First-principles data

- rammelsbergite (nickel diarsenide) (space group Pnnm), +1.6% equibiaxial strain in (001): PBEsol volume 16.2 Å³/atom [measured: unstrained NiAs2 (Pnnm): volume 16.29 Å³/atom (diffraction)]
- trigonal HfSSe (space group P3m1), uniaxial strain ∥ [0001]: -1.5%: GW (G0W0@PBE) calculated band gap 1.31 eV